DFT results

Calculations on AsCV2 MAX phase with r2SCAN+D3 yield a longitudinal sound speed cl of 7.74 km s⁻¹, a shear-wave speed of 4.48 km s⁻¹ and a Debye temperature of 650 K. Measurements on AsCV2 (P63/mmc) find a Debye temperature of 444 K (211 MAX phase, calorimetric). With BLYP, we obtain for Cs3Cu2I5 [Pnma] (remark: it relaxed far from the starting structure) a lattice parameter a of 10.965 Å, a unit cell dimension b of 12.085 Å and a c-axis length of 15.698 Å. Measurements on it find a = 10.147, b = 11.675, c = 14.386 Å (diffraction, on the paper's own axes). With revTPSS, we obtain for skutterudite CeOs4P12 a net magnetization of 0.0 μB per atom. Calculations on half-Heusler HfNiSn with B3LYP yield a C33 of 235 GPa, a C44 of 75.7 GPa and a C66 of 75.7 GPa. Calculations on La2ZrS5 [Pnma] (on the r2SCAN structure) with HSE06 yield a theoretical lowest direct bandgap of 1.87 eV. Calculations on C2LaNi [Amm2] with r2SCAN+rVV10 yield a V/N of 14 Å3/atom. With AM05, we obtain for MnP-type NiSi [Pnma] a lattice parameter a of 5.107 Å, a unit cell dimension b of 3.342 Å and a c-axis length of 5.506 Å. When NiSi (Pnma) is measured, a = 5.173, b = 3.338, c = 5.605 Å (diffraction, on the paper's own axes). With r2SCANh, we obtain for C15 Co2Zr [Fd-3m] a lattice parameter a of 6.985 Å. Experiment gives it a = 6.901 Å (MgCu2 (C15) type). Calculations on ClFeO [Pmmn] with PBE+D3 (remark: D3 may have made this false) yield a formation energy from the elements of -1.1 eV atom⁻¹. Measurements on ClFeO (Pmmn) find a formation enthalpy of -97.65 kcal/mol (298 K). With PBE+D3, we obtain for rock-salt AgCl a high-frequency relative permittivity of 5.16. Measurements on AgCl (Fm-3m) find an electronic permittivity of 4.01 (NaCl type). Calculations on S4TaTl3 [I-43m] (structure relaxed with r2SCAN+rVV10) with CAM-B3LYP yield a theoretical band-gap energy of 5.8 eV. Experiment gives it a band gap of 2.7 eV (optical absorption edge). Calculations on chalcopyrite AgGaSe2 [I-42d] with vdW-DF3-opt2 yield a C33 of 64.1 GPa, a C44 of 16.4 GPa and a C66 of 25.2 GPa. In experiments on it, the C33 is 70.7 GPa (inelastic neutron scattering), the C44 is 21.2 GPa (inelastic neutron scattering) and the C66 is 24.7 GPa (inelastic neutron scattering). Calculations on BNaO2 [R-3c] with rVV10 yield a formation energy from the elements of -2.4 eV atom⁻¹. Measurements on it find a formation enthalpy of -977 kJ/mol, or -2.531 eV/atom (298 K). Calculations on KY(TeO3)2 [Pnma] with B3LYP yield a formation energy from the elements of -2.0 eV atom⁻¹. With revTPSS, we obtain for O2Sr [I4/mmm] a lattice parameter a of 3.533 Å and a c-axis length of 6.720 Å. When it is measured, a = 3.567, c = 6.616 Å (tetragonal CaC2 type). With vdW-DF-cx, we obtain for Bi4Si3O12 [I-43d] a V/N of 14 Å3/atom. As measured, it has a volume of 14.28 Å³/atom (diffraction). With revPBE, we obtain for Ga2MgS4 [C2/c] a V/N of 23 Å3/atom. In experiments on it, the volume is 20.81 Å³/atom (diffraction). Calculations on rhombohedral O3V2 with MS2 yield a spin contribution to the V magnetic moment of 1.40 Bohr magnetons. Measurements on O3V2 (R-3c) find an ordered moment of 1.2 μB (for V). With PET-OMATPES (a learned potential that was trained on r2SCAN), at its own relaxed structure and not DFT's, we obtain for CsCl-type GaRh a V/N of 14 Å3/atom. As measured, it has a volume of 13.55 Å³/atom (diffraction). With vdW-DF3-opt2, we obtain for Ge3O11Pb5 [P3] a formation energy from the elements of -1.5 eV atom⁻¹. Calculations on Cl2Hg [Pnma] with BEEF-vdW (remark: it relaxed far from the starting structure) yield a V/N of 35 Å3/atom. Experimentally, it has a volume of 27.37 Å³/atom (diffraction). Calculations on orthorhombic PdS2 with B3LYP (remark: it relaxed far from the starting structure) yield a lattice parameter a of 5.525 Å, a unit cell dimension b of 5.619 Å and a c-axis length of 15.678 Å. When it is measured, a = 5.46, b = 5.541, c = 7.531 Å (powder, on the paper's own axes). With r2SCAN, we obtain for ZrAu2 [I4/mmm] a V/N of 19 Å3/atom. With r2SCAN0, Reuss's bound, as under hydrostatic pressure, we obtain for sylvanite (AgAuTe4) an incompressibility of 30 GPa. As measured, AgAuTe4 (P2/c) has a bulk modulus of 41.1 GPa (low-pressure monoclinic P2/c, single crystal, 300 K, high-pressure XRD). With r2SCAN+D4, we obtain for Ga5O12Y3 [Ia-3d] a lattice parameter a of 12.250 Å. In experiments on it, a = 12.273 Å. With HSE06 with spin-orbit coupling, we obtain for NbI5 [P-1] (on the r2SCAN+rVV10 structure) a theoretical lowest direct bandgap of 1.11 eV. Calculations on Ruddlesden-Popper O4Sr2Ti with AM05 (remark: without LO-TO splitting) yield a maximum zone-center phonon frequency (no LO-TO splitting) of 553 cm^-1. In experiments on it, the highest zone-centre phonon is 578 cm⁻¹ (powder, Raman). With HSEsol, we obtain for melilite-type CdGe2OS6Sr2 a V/N of 24 Å3/atom. With AM05, Reuss's bound, as under hydrostatic pressure, we obtain for CuSe3Br [Pmna] an incompressibility of 12 GPa. Calculations on chalcopyrite CdGeP2 [I-42d] with HSE06+D3 yield a theoretical lowest direct bandgap of 1.95 eV. In the lab, CdGeP2 (I-42d) shows a band gap of 1.72 eV (chalcopyrite, 300 K, direct, undoped). With optB88-vdW, we obtain for C2Cr3 [Pnma] a net magnetization of 0.0 μB per atom. With HSE06+D3, we obtain for Ni31Si12 [P321] a G_iso of 80.4 GPa, an orientation-averaged Young's modulus of 217 GPa, a ν (polycrystalline) of 0.352, a C11 of 365 GPa, a C12 of 199 GPa and a C13 of 182 GPa. When Ni31Si12 (P321) is measured, the Young's modulus is 177 GPa (average in polycrystalline thin film).